zinc tin trioxide (R32, rhombohedral) / DFT-r2SCAN / lowest zone-center optical phonon frequency (negative if imaginary): 96.03 cm-1
lithia (Pn-3m, cubic) / vdW-DF-C09 (remark: without LO-TO splitting) / highest Γ-point phonon frequency: 734 cm-1 [experiment: Li2O (antifluorite, Fm-3m): highest zone-centre phonon = 520 cm⁻¹ (powder, Raman spectroscopy)]
WHfN2 (P-6m2, hexagonal), -2.4% strain applied along the [0001] axis / DFT-PBE / V/N: 10.8 A^3/atom
GeSc2Se4, ultrathin sheet, isotropic in-plane strain of -0.75% / r2SCAN+rVV10 / mean NN distance: 2.619 Å / separation of the outermost nuclei along the surface normal: 10.65 Å / shortest Ge–neighbor distance in the first coordination shell: 2.577 Å / longest Ge bond length in the first coordination shell: 2.577 Å
ScBi2InO6 (R-3) / MACE-MPA-0 (machine-learned potential) (remark: without LO-TO splitting) / highest Γ-point phonon frequency: 597 cm-1
ZnMgO2 (Pmn21, orthorhombic) / r2SCAN+rVV10 / V/N: 11.7 A^3/atom
BiAuNF (P3m1, trigonal) / PET-MAD-S 1.6 (machine-learned potential) (remark: doubtful: it includes the strain energy of another functional's geometry) / E_f: 0.13 eV per atom
GaInScN3 (Imm2, orthorhombic), (001) biaxial strain, ε = +1.2% / DFT-PBEsol (remark: without LO-TO splitting) / highest Γ-point phonon frequency: 619 cm-1